According to HSE06 hybrid DFT, K2RuOsO6 in R3 has a calculated minimum direct band gap of 1.32 eV. At the r2SCAN meta-GGA level, tetragonal Os4AlSi3(001) surface in P4/mmm shows an E_surf of 2.17 J m-2. According to r2SCAN meta-GGA, monoclinic ScSbS3 in P2_1/m has a ΔEf of -1.21 eV atom⁻¹. As measured, Na2Si2O5 (P21/c) has a volume of 13.09 Å³/atom (diffraction). According to r2SCAN meta-GGA, α-disodium disilicate has a V/N of 13.4 A^3/atom. At the r2SCAN meta-GGA level, tetragonal Ca4TlPb3 in P4/mmm shows a width of the hyperbolic energy window of 0.00 eV, a chroma C* of 28, a L* of 85, a redness (a*) of 2, a yellowness (b*) of 28 and a plasma energy (minimum over polarisation directions) of 3.66 eV. At the HSE06 hybrid DFT level, orthorhombic NaCoPtO4 in Imma shows a calculated minimum direct band gap of 3.65 eV. At the r2SCANh level, monoclinic Zn2I5Cl in P2_1/m (remark: without LO-TO splitting) shows a maximum zone-center phonon frequency (no LO-TO splitting) of 299 cm-1. According to r2SCAN meta-GGA, tetragonal SrPt2Ge2(103) surface in I4/mmm has a vacuum work function of 3.69 eV. According to r2SCAN+rVV10, tetragonal CuZnAuI4 in I-4 has a mean refractive index change per unit pressure of 33.06 10⁻³ per GPa, a maximum stress-optic coefficient of 105.9 per TPa, a maximum M2 (longitudinal acoustic mode) of 135.47 10⁻¹⁵ s³/kg and a highest value of the Brillouin figure n⁷p²/(ρv) of 1829.6 10⁻⁹ m² s/kg. At the r2SCAN meta-GGA level, Ca3Al2Si3S12 in Ia-3d shows a V/N of 20.2 A^3/atom. According to r2SCAN+rVV10, cubic PdGeS in P2_13 (temperature: 300) has a LTC in the direction of easiest heat flow at 300 K from the phonon Boltzmann equation at the r2SCAN level of 19.95 W m-1 K-1, a directionally averaged lattice thermal conductivity κl at 300 K for a monoisotopic composition (Peierls–Boltzmann equation, r2SCAN) of 21.14 W m-1 K-1, a Γ_4ph/Γ_total of heat-carrying phonons at 300 K (r2SCAN, BTE) of 3.0 %, a phonon mean-free-path at a normalised accumulated thermal conductivity of 0.5 at 300 K (Peierls–Boltzmann equation, r²SCAN) of 122.0 nm, an a-axis lattice thermal conductivity at 300 K (r2SCAN, phonon BTE) of 19.95 W m-1 K-1 and a κL along b at 300 K (r2SCAN, phonon BTE) of 19.95 W m-1 K-1. According to HSE06 hybrid DFT, hexagonal Zn2ScAlO5 in P6_3/mmc has a calculated minimum direct band gap of 4.60 eV. According to Boltzmann equation in PET-MAD, on a structure that the potential relaxed and DFT didn't, orthorhombic lead aluminate in Ama2 (temperature: 300) has a MLIP-BTE fraction of phonon thermal conductivity arising from intermode tunneling at 300 K of 13.95 %, a MLIP-BTE ratio of four-phonon to total scattering for heat-conducting modes at T = 300 K of 12.6 %, a phonon mean free path at 50% cumulative lattice thermal conductivity at 300 K (BTE, machine-learning potential) of 3.6 nm, a phonon thermal conductivity along a at 300 K from the BTE with MLIP force constants of 2.16 W m-1 K-1, a κph,b (300 K, MLIP + BTE) of 3.34 W m-1 K-1 and a lattice thermal conductivity along the c axis at 300 K (BTE, MLIP) of 2.25 W m-1 K-1. At the r2SCAN meta-GGA level, hexagonal CaZn2 in P6_3/mmc shows a ξ0 (clean limit, r2SCAN) of 1644 nm, a defect-free London length λL with the r2SCAN functional of 50 nm, a twice the first moment of the Eliashberg function α²F(ω) in r2SCAN of 94 meV² and an α²F-weighted log-average phonon energy from r2SCAN of 13.2 meV. Experiment gives SrZn2N2 (P-3m1) a band gap of 1.6 eV (powder). At the r2SCANh level, trigonal SrZn2N2 in P-3m1 shows a calculated minimum direct band gap of 1.60 eV, a theoretical density of 6.13 g/cm3 and a decomposition energy ΔEd (compound minus competing phases) of -15 meV per atom. According to Boltzmann equation in r2SCAN, tetragonal silicon ditelluride in I-42d (temperature: 300) has a r2SCAN direction-averaged lattice thermal conductivity κL at 300 K of 3.26 W m-1 K-1, a κ_lat along the lowest-conductivity axis (T = 300 K, BTE, r²SCAN) of 3.09 W m-1 K-1, a r2SCAN Boltzmann-transport lattice thermal conductivity anisotropy (highest/lowest direction) at 300 K of 1.17, a mean fractional phonon linewidth at T = 300 K from r²SCAN Boltzmann transport calculations of 0.72 % and an off-diagonal share of the lattice thermal conductivity at 300 K from r2SCAN Boltzmann transport of 1.61 %. At the Boltzmann equation in r2SCAN level, hexagonal Au7InGa3Rh3O14 in P6_3 (temperature: 300, grain: 50) shows a mean fractional phonon linewidth at T = 300 K from r²SCAN Boltzmann transport calculations of 0.98 % and an average lattice thermal conductivity at 300 K for a grain size of 50 nm (r2SCAN) of 4.6 W m-1 K-1. At the r2SCAN+rVV10 level, triclinic Na2BaPdV2O8 in P-1 shows a V/N of 14.0 A^3/atom. According to rev-vdW-DF2, trigonal ZnAs2Cl2 in P-3m1 has a theoretical density of 4.07 g/cm3 and a decomposition energy ΔEd (compound minus competing phases) of 37 meV per atom. At the phonons alone in r2SCAN, at 300 K level, cubic LiAg3 in Pm-3m (spin-orbit: if heavy) shows a ρph(300 K) from r2SCAN with any SOC correction of 3.24 μΩ·cm and an electron mean free path λ at 300 K (r2SCAN, with any SOC correction) of 28.2 nm. According to r2SCAN meta-GGA, SnV6O12 in R-3 (remark: the magnetic order is undecided) has a magnetic moment of 0.53 μB/atom. At the r2SCAN meta-GGA level, cubic BeAlB in F-43m shows a ΔEf of -0.09 eV atom⁻¹. According to HSE06+D3, (NF3)(CF4) in Pc has a magnetic moment of 0.00 μB/atom. According to r2SCAN meta-GGA, cubic Pr3YN4 in I-43m (remark: 4f moments left out) has a magnetic moment of 0.00 μB/atom.